{"formula": "tetragonal BaCdPF(100) surface", "sg": "P4/nmm, tetragonal", "case": "film 6.6 angstroms in thickness", "xc": "r2SCAN+D3(BJ)", "calculated minimum direct band gap [eV]": 1.119}
{"formula": "rhombohedral ordered In₀.₅Ga₀.₅P₀.₅As₀.₅", "sg": "R3m, rhombohedral", "xc": "PBE+D3(BJ)", "remark": "doubtful: the gap is so narrow that the bands may be crossed or inverted", "calculated minimum direct band gap [eV]": 0.104}
{"formula": "tetragonal LaSi₂TaO₈(100) surface", "sg": "I4̄m2, tetragonal", "case": "film 3.4 angstroms in thickness", "xc": "HSE06@PBE", "calculated minimum direct band gap [eV]": 3.813}
{"formula": "tetragonal Ge(110) surface", "sg": "I4/mmm, tetragonal", "case": "12.2 Å thick hydrogen-passivated film", "xc": "PBE", "calculated minimum direct band gap [eV]": 0.576}
{"formula": "monoclinic SnPtS₂Se₂", "sg": "P2/m, monoclinic", "case": "ultrathin sheet, 2 monolayers", "xc": "HSE06@PBE", "calculated minimum direct band gap [eV]": 1.746}
{"formula": "monoclinic Sb₂OS₂", "sg": "C2/m, monoclinic", "case": "ultrathin sheet, 2 monolayers", "xc": "HSE06@PBE", "calculated minimum direct band gap [eV]": 2.452}
{"formula": "SnSi2Ge3", "sg": "Imm2", "case": "(010) surface, 18.2 Å film, hydrogen-capped", "xc": "HSE06@PBE", "calculated minimum direct band gap [eV]": 1.044}
{"formula": "orthorhombic GeS", "sg": "Pnma", "case": "sheet, 2 layers", "xc": "vdW-DF", "calculated minimum direct band gap [eV]": 1.643, "observed": "bulk GeS (Pnma): smallest direct gap 1.6 eV (single crystal, room-temperature absorption)"}